First-principles data

cubic NbRu2Zn (Fm-3m)
functional: r2SCAN-L
density of states within about 0.2 eV of the Fermi energy: 0.879 states/eV per atom
⟨vF⟩: 3.516 10⁵ m/s

ZnSiSbP (I212121)
functional: DFT-PBEsol
incompressibility: 70 GPa

tetragonal Sc3Cu2Cd (P4/mmm)
functional: WC
volume per atom: 17.8 Å^3/atom

orthorhombic ordered Ti2IrSi1.5Ge0.5 (Amm2)
functional: DFT-HSE06
density of states within about 0.2 eV of the Fermi energy: 0.319 states/eV per atom

Fe2Ga2O5 (P-3m1)
functional: BEEF-vdW
formation energy from the elements: -1.43 eV/atom

tetragonal RhNi3Cu4 (I4/mmm)
functional: PBEsol+DMFT
largest persistent d-electron local moment in the paramagnet: 0.391 μB
largest instantaneous d-shell magnetic moment: 1.141 μB
quasiparticle mass renormalization: 1.922

X2-Sc2SiO5, +0.75% biaxial strain in the (001) plane
functional: DFT-r2SCAN
calculated VBM–CBM gap: 4.98 eV

orthorhombic Ge6S2SeTe3 (Pmmm)
functional: DFT-r2SCAN
formation energy from the elements: 0.01 eV/atom

monoclinic NiGe (C2/m), +1.5% biaxial strain in the (001) plane
functional: DFT-r2SCAN
volume per atom: 13.5 Å^3/atom
experimental value: unstrained NiGe (Pnma): volume 13.40 Å³/atom (diffraction)

alpha-As2Te3, -2.4% biaxial strain in the (100) plane, other dimensions held
functional: HSE06+D3
calculated Eg^dir: 0.774 eV
strain energy Es: 9.920 meV per atom
mean in-plane normal stress in the tension-positive convention: -2.464 GPa
experimental value: unstrained As2Te3 (C2/m): band gap 1.0 eV (298 K)

orthorhombic LiCuZnHfS4 (P222), +2% uniaxial strain along [010]
functional: DFT-PBEsol
hole effective mass (harmonic mean over directions): 1.275 m_e
strain energy Es: 0.817 meV per atom
applied uniaxial stress (σ > 0 for tension): 0.703 GPa

monoclinic SrO4 (C2/c), +3.6% shear strain between [100] and [010]
functional: LAK
optical reflectivity at a wavelength of 589 nm: 88.69 %
589 nm refractive index: 0.038
extinction coefficient at 589 nm: 0.524
193 nm refractive index: 1.582
extinction coefficient at 193 nm: 0.274

tetragonal ZnFe2O4 (I41/amd)
functional: MACE-MPA-0 (machine-learned potential)
remark: doubtful
volume per atom: 11.4 Å^3/atom
experimental value: ZnFe2O4 (Fd-3m): volume 10.74 Å³/atom (diffraction)

tetragonal CrRuIr2 (P4/mmm), on the lattice of NbRuIr2
functional: DFT-PBEsol
elastic stiffness c12: 128.4 GPa
elastic stiffness c13: 123.3 GPa
elastic stiffness c33: 367.5 GPa
elastic stiffness c44: 202.8 GPa
largest atomic spin magnetic moment: 1.677 μB
ν (Hill average): 0.181

ScHfCoZn (P4mm), spins alternating (110) planes
functional: DFT-PBEsol
remark: doubtful
largest atomic spin magnetic moment: 0.000 μB

SnHgZn2S4 (I-42m), -1% biaxial strain in the (001) plane
functional: DFT-PBEsol
hole effective mass (harmonic mean over directions): 1.327 m_e
strain energy Es: 0.806 meV per atom
mean in-plane normal stress in the tension-positive convention: -0.499 GPa